DFT results

formula & space group & system & method & remark & result & measured \\
\hline
C15 ZrV2 & Fd-3m & - & DFT-PBEsol & - & V spin magnetic moment m$_s$ 0.00 μB & - \\
rhombohedral TiF3 & R-3c & - & DFT-HSE06 & - & formation energy per atom -3.66 eV atom⁻¹ & formation enthalpy = -343.1 kcal/mol (298 K) \\
hexagonal LaBr$_3$ & P6$_3$/m & - & rev-vdW-DF2 & - & lattice parameter a 7.940 Å; length of lattice vector c 4.504 Å & a = 7.971, c = 4.522 Å \\
monoclinic GaTe & C2/m & on the r2SCAN+rVV10 structure & G₀W₀@r²SCAN, plus r²SCAN's shift by spin-orbit coupling & - & calculated smallest direct gap 1.90 eV & band gap = 1.8 eV (monoclinic, direct) \\
tetragonal CsPb$_2$Br$_5$ & - & - & r²SCAN+D3, Reuss's bound, as under hydrostatic pressure & - & bulk modulus B 16 GPa & bulk modulus = 11.5 GPa (tetragonal layered, high-pressure diffraction) \\
double perovskite Sr$_2$YNbO$_6$ & - & - & DFT-r2SCAN & - & static dielectric constant κ 30.3 & static permittivity = 32 (ceramic, microwave frequency) \\
cristobalite-type BPO4 & I-4 & - & revPBE+D3 & - & V/N 10.5 Å³/atom & volume = 10.38 Å³/atom (diffraction) \\
ilmenite-type CoTiO$_3$ & - & - & BLYP & in its own antiferromagnetic order & net magnetic moment μ 0.00 μB/atom & - \\